## Na3ScAs2 in Cmmm, at 4 GPa
r2SCAN results
volume: 26.5 Å³/atom

## ordered Ge$_{0.25}$Si$_{0.75}$ in P3m1, no. 156, +1.2% biaxial strain in the (0001) plane
PET-OMat-S (machine-learned potential) results
remark: without LO-TO splitting
maximum zone-center phonon frequency (no LO-TO splitting): 470 cm⁻¹
observed: Ge0.25Si0.75 (diamond-type random alloy, Fd-3m): highest zone-centre phonon 502 cm⁻¹ (film, 300 K, Raman scattering)